Calculated properties

According to revPBE+D3, ilmenite nickel titanate (R-3) (remark: D3 may have made this false; in its own antiferromagnetic order) has a net spin moment of 0.00 Bohr magnetons per atom. In experiments on it, the saturation moment per atom is 0.446 μB (in a saturating field, 1.5 K, pulsed-field magnetisation).
According to DFT-HSE06, C15 Laves phase CeIr2 has a net spin moment of 0.33 Bohr magnetons per atom.
According to r2SCAN+rVV10, PrFe4P12 (Im-3) (remark: 4f moments left out) has a net spin moment of 0.00 Bohr magnetons per atom.
At the SCAN level, C15 ZrCr2 (Fd-3m) (remark: in its own antiferromagnetic order) shows a net spin moment of 0.00 Bohr magnetons per atom.
At the LAK level, Ti2Ga (P63/mmc) shows a net spin moment of 0.24 Bohr magnetons per atom.
According to SCAN, Cu3Mg(OH)6Cl2 (P-3m1) has a net spin moment of 0.17 Bohr magnetons per atom.
According to rev-vdW-DF2, alpha-samarium (R-3m) (remark: 4f moments left out) has a net spin moment of 0.00 Bohr magnetons per atom.
According to revPBE, Co2MnGe (Fm-3m) has a net spin moment of 1.25 Bohr magnetons per atom. Experiment gives Co2MnGe (Fm-3m) a saturation moment per atom of 1.28 μB (L21, spontaneous magnetisation at 4.2 or 5 K).
According to optB88-vdW, Tl-2212 (Tl-2212) has a net spin moment of 0.00 Bohr magnetons per atom.
At the HSE06+D3 level, orthorhombic holmium orthoferrite (remark: in its own antiferromagnetic order; 4f moments left out) shows a net spin moment of 0.00 Bohr magnetons per atom. As measured, it has a saturation moment per atom of 0.0082 μB (orthoferrite, in a saturating field, weak ferromagnetic moment of canted antiferromagnet).
At the DFT (LDA) level, TlCr5Se8 (C2/m) (remark: in its own antiferromagnetic order) shows a net spin moment of 0.00 Bohr magnetons per atom.
According to rVV10, Na7Co2O6 (C2/c) (remark: in its own antiferromagnetic order) has a net spin moment of 0.00 Bohr magnetons per atom.
According to rev-vdW-DF2, C1b MnNiSb has a net spin moment of 1.33 Bohr magnetons per atom. Experimentally, MnNiSb (F-43m) has a saturation moment per atom of 1.3 μB (C1b).
According to revPBE+D3, rock-salt EuTe (Fm-3m) has a net spin moment of 3.50 Bohr magnetons per atom.
At the DFT (LDA) level, wolframite-type manganese molybdate (remark: in its own antiferromagnetic order) shows a net spin moment of 0.00 Bohr magnetons per atom.
According to SCAN, CrB (chromium monoboride) (Cmcm) (remark: in its own antiferromagnetic order) has a net spin moment of 0.00 Bohr magnetons per atom.